First-principles data

* SrNi₅ (P6/mmm): GGA-PBEsol (remark: without LO-TO splitting) highest optical phonon frequency at Γ 288 1/cm
* SnZn₃O₄ (P4/mmm): r²SCAN mean atomic volume 11.7 Å3/atom
* white tin (tin), -2.4% strain along the [110] axis, no transverse cell relaxation: GGA-PBEsol calculated band-gap energy 0.00 eV [measured: unstrained Sn (I41/amd): band gap 0 eV (a metal, no gap)]
* 4H-silicon carbide (P6₃mc), (0001) biaxial strain, ε∥ = +1%, ε⊥ = 0: PET-OMAD-S (machine-learned potential) strain energy 3.699 meV atom⁻¹, mean in-plane normal stress in the tension-positive convention 5.606 GPa
* ordered PbZr₀.₅Ti₀.₅O₃ (I4/m): GGA-PBEsol ρ_calc 8.309 g cm⁻³, ⟨dNN⟩ 2.111 Å, cell length a 5.655 Å, unit-cell parameter c 8.119 Å, average nearest-neighbor distance at the 12-coordinate Pb site 2.849 Å
* CdCl2-type nickel iodide (R3̄m): rev-vdW-DF2 (remark: not the ground state; without LO-TO splitting) highest optical phonon frequency at Γ 161 1/cm
* Ni₂PAsSe₆ (Cm), (001) plane strained biaxially by -1.2%: rev-vdW-DF2 distance from phosphorus to the furthest atom in its first coordination sphere 2.464 Å, strain component in the direction normal to (001) 0.870 %
* ordered Sc₀.₈Al₀.₂N (R3̄m): GGA-PBE minimum optical phonon frequency ω_min at the Γ point (imaginary modes negative) 121.2 1/cm
* Ga₂YB₃N₆ (P3m1): PET-MAD-S 1.6 (machine-learned potential) minimum optical phonon frequency ω_min at the Γ point (imaginary modes negative) -48.60 1/cm
* AuAsF₄ (Cmmm): PET-MAD-S 1.6+D3(BJ) (machine-learned potential) minimum optical phonon frequency ω_min at the Γ point (imaginary modes negative) -270.9 1/cm
* anatase (titanium dioxide): optB88-vdW mean atomic volume 11.6 Å3/atom [measured: volume 11.37 Å³/atom (298 K, diffraction)]
* Mn₃Al (Fm3̄m): PET-OMat-S (machine-learned potential) (remark: not the ground state) mean atomic volume 11.9 Å3/atom
* ordered Ta₀.₄Nb₀.₆N (P6̄m2), (0001) plane strained biaxially by -0.75%: GGA-PBEsol (remark: doubtful) electronic DOS in a window of about ±0.2 eV centered on the Fermi energy 0.069 states/eV per atom
* TiNbCu₃ (I4mm): GGA-PBEsol enthalpy of formation 0.02 eV/atom
* ordered Ge₀.₄Si₀.₆ (Imm2): LDA calculated min. direct gap 0.325 eV
* ordered InGa₀.₅Al₀.₅O₃ (Cm), (100) plane strained biaxially by +0.5%: GGA-PBE mean atomic volume 12.3 Å3/atom
* ordered Si₀.₁₂₅Ge₀.₈₇₅ (P3m1): GGA-PBE enthalpy of formation 0.02 eV/atom
* ordered Ge₀.₉Si₀.₁ (I4̄m2): GFN1-xTB (tight binding) minimum optical phonon frequency ω_min at the Γ point (imaginary modes negative) 50.08 1/cm
* Ge2InSbTe5 (P3m1), -0.8% uniaxial strain along [1-100]: rev-vdW-DF2 calculated band-gap energy 0.00 eV
* ZrSiC2 (P63mc), -2% biaxial strain in the (0001) plane: GLLB-SC electron band mass 0.52 mₑ
* RuFe2Pd (P4/mmm): GGA-PBEsol (remark: doubtful) enthalpy of formation 0.16 eV/atom
* InGa₂P₃ (I4̄m2): PBE+D3(BJ) calculated min. direct gap 1.293 eV
* ordered In₀.₅Al₀.₅Se₀.₅Te₀.₅ (P3m1), (0001) plane strained biaxially by +1.6%: rev-vdW-DF2 strain component in the direction normal to (0001) -0.986 %
* w-boron nitride (P6₃mc), under +3.38% shear between [11̄00] and [112̄0]: GGA-PBE calculated band-gap energy 5.03 eV [measured: unstrained BN (phase not stated): band gap 6.4 eV (300 K, indirect)]
* yttrium nitride (P6₃/mmc), NiAs-type before relaxation: B3LYP calculated band-gap energy 1.76 eV [measured: YN (Fm-3m): band gap 1.5 eV]
* ordered Sn₀.₂₅Ge₀.₁₂₅Si₀.₆₂₅ (Pm): GGA-PBE (remark: doubtful: the gap is so narrow that the bands may be inverted) hole eff. mass (directional harmonic avg.) 0.121 mₑ
* SnPt₂Te₆ (P3̄m1), -2.4% strain applied along the [0001] axis: PBE+D3(BJ) cell length a 4.115 Å, unit-cell parameter c 15.79 Å, ρ_calc 9.145 g cm⁻³, ⟨dNN⟩ 2.804 Å, smallest first-neighbour distance of tellurium 2.708 Å, distance from tellurium to the furthest atom in its first coordination sphere 3.304 Å
* Ni₂HgSn (P3̄m1): GGA-PBEsol electronic DOS in a window of about ±0.4 eV centered on the Fermi energy 0.631 states/eV per atom, total-energy difference E − E(ordered P6̄m2) 18.67 meV atom⁻¹
* ordered Si₀.₅Ge₀.₅ (P6₃/mmc): rVV10 (remark: doubtful: it includes the strain energy of another functional's geometry) enthalpy of formation 0.43 eV/atom
* tungsten ditelluride, atomically thin sheet: GGA-PBE cell length a 3.492 Å, lattice parameter b 6.310 Å, ⟨dNN⟩ 2.756 Å, thickness between the outermost atoms 4.181 Å
* dhcp palladium: MEAM (force field) mean atomic volume 14.7 Å3/atom [measured: Pd (Fm-3m): volume 14.75 Å³/atom (diffraction)]
* RhCo₃ (P6̄m2), at 20 gigapascals: LAK electronic DOS in a window of about ±0.4 eV centered on the Fermi energy 0.773 states/eV per atom, largest single-site spin moment (m_max) 1.884 Bohr magnetons